Computed values

r2SCAN meta-GGA gives SnIn₂ (Fm3̄m, no. 225) a volume of 30.8 Å³/atom.

PET-OMAD-S (machine-learned potential) gives LiRhAl₂ (Fm3̄m, no. 225) a volume of 13.3 Å³/atom. Experiment gives LiRhAl2 (Fm-3m) a volume of 13.35 Å³/atom (diffraction).